DFT results

compound, symmetry, case, method, remark, result, experimental value
Lu₂AlSi₂, "Immm, No. 71", -, PET-OMat-S (machine-learned potential), -, formation energy per atom -0.7 eV per atom, -
TiSe3, P21/m, +1.2% shear strain between [010] and [100], HSE06+D3(BJ), -, computed Eg 0.5 eV, -
NaAgAl₂S₂Te₂, "C2, No. 5", -, PET-OMAD-S (machine-learned potential), -, polycrystalline shear modulus in the Voigt-Reuss-Hill approximation 15.62 GPa; VRH Young's modulus 40.92 GPa; highest Γ-point phonon frequency of the simulation cell 418.2 1/cm; Poisson's ratio (Voigt–Reuss–Hill average) 0.310; longitudinal wave velocity of the polycrystalline aggregate 3.723 km s⁻¹; transverse sound velocity vt of the polycrystalline aggregate 1.953 km s⁻¹, -
ZnPtPd₂, "P4/mmm, No. 123", -, DFT-LDA, doubtful, Fermi velocity averaged over the Fermi surface 3.773 10⁵ m/s, -
SnCu, P6/mmm, -, GAM, -, average volume per atom 20 Å³ per atom, SnCu (P63/mmc): volume 19.33 Å³/atom (diffraction)
cubic perovskite SrNbO₃, "Pm3̄m, No. 221", -, MACE-MPA-0 (machine-learned potential), -, highest Γ-point phonon frequency of the simulation cell 704.6 1/cm, -
CaMgLaAg, "P4mm, No. 99", -, HSE06 hybrid DFT, doubtful, Fermi velocity averaged over the Fermi surface 3.980 10⁵ m/s, -
YAlO₃ perovskite, -, "ε = +2.4% along [100], all other strain components zero", r2SCAN meta-GGA, -, static dielectric constant κ 17, unstrained YAlO3 (Pnma): static permittivity 15.7 (at microwave frequency)
MgSc3N, Pm-3m, -, r²SCAN+SOC, -, computed Eg 0.0 eV, -
CaFeMnP₂, "I4̄m2, No. 119", -, r²SCAN+SOC, -, electronic density of states near the Fermi level (within about 0.2 eV) 0.835 states/eV per atom, -
Co₅Al₄Sn, "P4/mmm, No. 123", -, DFT (PBEsol), -, formation energy per atom -0.5 eV per atom, -
AcRhH6, R-3m, "-3% biaxial strain in the (0001) plane, other dimensions held", r²SCAN+D3(BJ)-ATM+SOC, -, computed Eg 2.5 eV, -
Sc₆TaVO₂, "Fm3̄m, No. 225", -, SevenNet-0 (machine-learned potential), -, average volume per atom 18 Å³ per atom, -
CsNa₂YCl₆, "R3, No. 146", -, DFT (PBEsol), -, computed Eg 5.1 eV, -
Y₂Al₂Se, "R3̄m, No. 166", in the Y₂Ga₂Se lattice, DFT (PBEsol), -, phonon-induced electrical resistivity parallel to the basal plane at 300 K 33.11 μΩ cm; phonon-induced electrical resistivity in the c direction at 300 K 28.82 μΩ cm; λ 0.253; electron mean free path at 300 K 12.61 nm, -
ZrTeSe₄, "C2/m, No. 12", -, HSE06+D3(BJ), -, average volume per atom 25 Å³ per atom, -